Calculated properties

| crystal | symmetry | system | functional | calculated band gap [eV] | observed |
|---|---|---|---|---|---|
| B-Nb<sub>2</sub>O<sub>5</sub> | - | spin-restricted | r²SCAN | 3.05 | Nb2O5 (amorphous): band gap = 3.4 eV |
| NaGe<sub>3</sub>SbTe<sub>5</sub> | R3m | - | HSE | 1.11 | - |
| Mo<sub>8</sub>TiCu<sub>15</sub>O<sub>32</sub> | P1 | - | r²SCAN | 0.74 | - |
| defect chalcopyrite In<sub>2</sub>HgSe<sub>4</sub> | - | - | HSE | 1.44 | band gap = 1.45 eV |